Calculated properties

With r²SCAN+rVV10, we obtain for the (102) surface of orthorhombic ThTe₂ (Pnma) a surface energy of 0.64 J/m2.
With r²SCAN+rVV10, we obtain for Ca2ZrHO2 (P4/nmm) a magnetic moment of 0.00 μB/atom.
Calculations on rhombohedral TlPb₂Cl₂F₅ (R3m) with r²SCAN+rVV10 yield a computed least direct gap of 1.01 eV.
With HSE, we obtain for Li8HgCd3Cl16 (C2/m) a computed band gap of 4.20 eV.
Calculations on MoS₂ grown in a hydrogen ambient (10^0 bar, 1100 °C, anion share 0.75) with P at a doping level of 10^20.62 cm⁻³ with VASP (PBEsol) (remark: hydrogen from H2 or its compound with the anion, whichever gives it the lower chemical potential; in holes, at the solubility limit) yield a log10 of the doping limit per cm³ of 18.26.
With our DFT code (PBE-D4), we obtain for ZIF-type Be MOF with linker position 2 occupied by Br and both 4 and 5 by Cl a refractive index of 1.574, a static permittivity of 2.74 and a largest sphere that fits of 8.51 Å.
Calculations on C15 YRh₂ with GGA-PBE yield a volume of 17.9 Å³/atom. As measured, it has a volume of 17.29 Å³/atom (diffraction).
With r²SCAN+rVV10, we obtain for rhombohedral LaGeI (R3̄m) a formation energy of -1.29 eV/atom.